HSE06 hybrid DFT predicts that Cd2ZnTe3 (space group P1, triclinic) has a calculated widest gap near the Fermi level of 1.686 eV and a calculated gap between filled and empty levels of 1.686 eV.
HSE06 hybrid DFT predicts that the neutral V(Al) defect (site 1 of 3) in ordered Ga0.25Al0.75Sb (space group Pm, monoclinic) (32-atom supercell) has a calculated widest gap near the Fermi level of 0.847 eV and a calculated gap between filled and empty levels of 0.000 eV.
HSE06 hybrid DFT predicts that the neutral S(Se) defect (next to 1 Pt and 2 Sn) in a sheet of SnPtS2Se2 (36-atom supercell) has a calculated widest gap near the Fermi level of 1.784 eV and a calculated gap between filled and empty levels of 1.784 eV.
HSE06 hybrid DFT predicts that C substituting for Se (site 1 of 2) in ε-InSe (space group P-6m2) (1 in 16) (remark: doubtful) has a calculated widest gap near the Fermi level of 0.623 eV. Experimentally, undoped InSe (P-6m2) has a band gap of 1.31 eV (4 K, near-band-edge photoluminescence peak).
HSE06 hybrid DFT gives a neutral I vacancy in TlIO3 (space group R3m) (45-atom cell) (remark: doubtful) a calculated widest gap near the Fermi level of 2.103 eV.
SCAN gives the neutral Cd(Mg) defect (site 2 of 3) in Mg3Cd3S5Se (space group Pm, monoclinic) (24-atom supercell) a calculated widest gap near the Fermi level of 1.895 eV and a calculated gap between filled and empty levels of 1.895 eV.
r2SCAN meta-GGA predicts that SrAl6HfO12 (space group C2, monoclinic) has a calculated widest gap near the Fermi level of 4.226 eV and a calculated gap between filled and empty levels of 4.226 eV.
GW (G0W0@PBEsol) gives the neutral Pb(i) defect in PbBrI (space group R-3m, rhombohedral) (24-atom supercell) (remark: doubtful) a calculated widest gap near the Fermi level of 1.283 eV.
HSE06 hybrid DFT predicts that the neutral V(Br) defect in Cs2CuAuCl2Br4 (space group I4/mmm, tetragonal) (30-atom supercell) has a calculated widest gap near the Fermi level of 2.122 eV, a calculated gap between filled and empty levels of 0.934 eV, a net spin moment of the cell of 1 μB and a largest spin moment on one atom of 0.522 μB.
r2SCAN meta-GGA predicts that the neutral Pb(i) defect in Pb6SSe4Te (space group P1, triclinic) (36-atom supercell) has a calculated widest gap near the Fermi level of 0.248 eV and a calculated gap between filled and empty levels of 0.248 eV.
HISS gives SnGe6 (space group P-1, triclinic) a calculated widest gap near the Fermi level of 0.551 eV and a calculated gap between filled and empty levels of 0.551 eV.
SCAN gives a neutral Mg-on-Zn antisite in MgZnSSe (space group P63mc) (32-atom cell) a calculated widest gap near the Fermi level of 2.619 eV and a calculated gap between filled and empty levels of 2.619 eV.